Computed values

trigonal YF3 (yttrium fluoride) (P-3c1) by r²SCAN => mass density 5.28 g cm⁻³, formation energy ΔEcp relative to the most competing phases 27 meV per atom, atomisation energy per atom 6.15 eV/atom [measured: YF3 (Pnma): density = 5.069 g/cm³, cohesive energy = 6.14 eV per atom (heats of formation)]
tetragonal AgCuCdGeSe4 (I-4) by r2SCAN+rVV10 => mass density 5.75 g cm⁻³, formation energy ΔEcp relative to the most competing phases 13 meV per atom, atomisation energy per atom 3.31 eV/atom
La3BiN (Cmcm) by r2SCAN+rVV10 => maximum on-site magnetic moment 0.09 μ_B, magnetization 0.00 T, magnitude of the spin polarisation P at the Fermi energy 0.00 %
trigonal NiAs2O6 (P-31m), neutral O-site vacancy (VO) by r²SCAN => net moment change per monovacancy (ΔM_vac) 0.00 μ_B
monoclinic Li4Sr3Si2N6 (C2/m) by PBEsol ΔSCF, scaled to measurement => estimated lowest 4f→5d absorption energy of Ce³⁺ 1.80 eV
rhombohedral MoB6O12 (R-3) by r2SCAN+rVV10 => mass density 3.00 g cm⁻³, formation energy ΔEcp relative to the most competing phases 79 meV per atom, atomisation energy per atom 6.51 eV/atom
cubic W3Al intermetallic (Fm-3m) by r²SCAN => volume per atom 15.5 Å^3/atom
monoclinic Cd2Al2O5 (cadmium aluminum oxide) (Cc) by r²SCAN => ΔEf -2.33 eV/atom
trigonal Hf2TaC2Te (P-3m1) by r²SCAN => mass density 12.44 g cm⁻³, atomisation energy per atom 7.14 eV/atom, total density of states (TDOS) at EF 0.329 per eV per atom
orthorhombic SrLu2O4 (strontium lutetium oxide) (Pnma), site: Sr by an estimate of Ce³⁺'s light (PBEsol ΔSCF and a learned potential's force constants) => estimated Stokes shift for trivalent cerium 0.31 eV, estimated bandwidth of each component of the Ce³⁺ emission doublet at 300 K 219 meV
K3Bi2(AsO4)3 (C2/c) by HSE => calculated band gap 4.95 eV
AgCuZnGeO4 (I-4), (112) surface by r2SCAN+rVV10 => surface energy σ 0.85 J m⁻²
monoclinic PbCu6MnW8O32 (C2) by r2SCAN+U (remark: the magnetic order is undecided) => maximum on-site magnetic moment 4.15 μ_B, magnetization 0.00 T, FM stabilisation energy against the most favourable competing order -4.7 meV per magnetic atom
monoclinic NaPb2BiSe4 (sodium lead bismuth selenide) (C2/m) by r2SCAN+rVV10 => volume per atom 27.8 Å^3/atom
TaNb2O6 (P21/c) by r²SCAN => net magnetic moment μ 0.00 μ_B/atom
orthorhombic WRe2Rh3 intermetallic (Pmma) by r²SCAN => compression modulus 341 GPa
orthorhombic ZrNbNi6 intermetallic (Pmm2) by GGA-PBEsol => compression modulus 212 GPa
orthorhombic RhPbBi intermetallic (Fmmm), (010) face by r²SCAN => surface energy σ 0.31 J m⁻²
orthorhombic Co16Al14SiB (Cmmm) by r²SCAN => maximum on-site magnetic moment 0.60 μ_B, magnetization 0.00 T, magnitude of the spin polarisation P at the Fermi energy 0.00 %
InNb2MoO6 (Amm2), (100) surface by r²SCAN => work function Φ 5.21 eV
orthorhombic AcTa3O9 (actinium tantalum oxide) (Pnma) by r²SCAN => shear modulus 100 GPa, E-modulus 256 GPa
tetragonal Bi2NiO4 (bismuth nickel oxide) (P4/ncc) by r²SCAN => mass density 8.80 g cm⁻³, formation energy ΔEcp relative to the most competing phases 15 meV per atom, atomisation energy per atom 4.18 eV/atom
orthorhombic BeSiN2 by r²SCAN => volume per atom 8.3 Å^3/atom [measured: volume = 8.36 Å³/atom (diffraction)]
tetragonal Na2(BH4)Cl (P4/nbm) by HSE => calculated band gap 7.31 eV
Bi23RuO37 (P1) by r²SCAN => ΔEf -1.25 eV/atom
hexagonal Ru3Pt2 intermetallic (P63/mmc) by r²SCAN => volume per atom 14.2 Å^3/atom
triclinic Ba8Pd8O23 (barium palladium oxide) (P-1) by r²SCAN => formation energy ΔEcp relative to the most competing phases 30 meV per atom
Cu2HgSnTe4 (I-42m) by r²SCAN => volume per atom 30.3 Å^3/atom
AlSF (P-6m2), (11-20) surface by r²SCAN => surface energy σ 0.15 J m⁻²
cubic perovskite AgMgF3 by r2SCAN+rVV10 => mass density 5.36 g cm⁻³, formation energy ΔEcp relative to the most competing phases 15 meV per atom, atomisation energy per atom 4.31 eV/atom
NiGa2O4 (P4122), elements: metals by r²SCAN => minimum site-exchange energy of two unlike atoms 0.28 eV
Pt2Sn3 (P63/mmc) by r²SCAN => mass density 11.48 g cm⁻³, formation energy ΔEcp relative to the most competing phases -6 meV per atom, atomisation energy per atom 4.74 eV/atom, total density of states (TDOS) at EF 0.30 per eV per atom